DFT results

At the HSE12+SOC level, BaIrNiAu (space group R3m, rhombohedral) shows a theoretical band gap of 0.00 eV.

At the r2SCAN0 level, ordered HgSe0.2Te0.8 (space group Imm2, orthorhombic) (same cell size and shape as Cd5SeTe4) shows a theoretical band gap of 0.40 eV.

At the rMS-RPBEl level, TaVSi4 (space group Cm, monoclinic) shows a theoretical band gap of 0.00 eV.

At the HSE06 level, ordered AgBr0.75I0.25 (space group Pm-3m, cubic) shows a theoretical band gap of 1.78 eV. When AgBr0.75I0.25 (alloy, Fm-3m) is measured, the band gap is 2.45 eV (4.2 K, analysis of the indirect optical absorption edge).

According to HSE06, CsMg2Cd2As3 (space group P4mm) has a theoretical band gap of 1.65 eV.

According to PBEsol, CsAg2RhF6 (space group R-3, rhombohedral) has a theoretical band gap of 1.51 eV.

According to r2SCAN, InAl3AsSb3 (space group Cm, monoclinic) has a theoretical band gap of 0.75 eV.

According to LDA, Sn3Pb3Si2 (space group P3m1, trigonal) (+1% (0001) biaxial strain) has a theoretical band gap of 0.00 eV.

At the HSE06 level, La6Zn4AlSi (space group I4/mmm, tetragonal) shows a theoretical band gap of 0.00 eV.

At the HSE06 level, ZrWMo (space group I4mm, tetragonal) shows a theoretical band gap of 0.00 eV.

According to r2SCAN, TlSe-type In0.5Ga0.5Te (space group I4/mcm, tetragonal) (remark: doubtful: the gap is so narrow that the bands may be crossed or inverted) has a theoretical band gap of 0.06 eV.

According to MS2, InAl3Sb2P2 (space group P3m1, trigonal) has a theoretical band gap of 0.63 eV.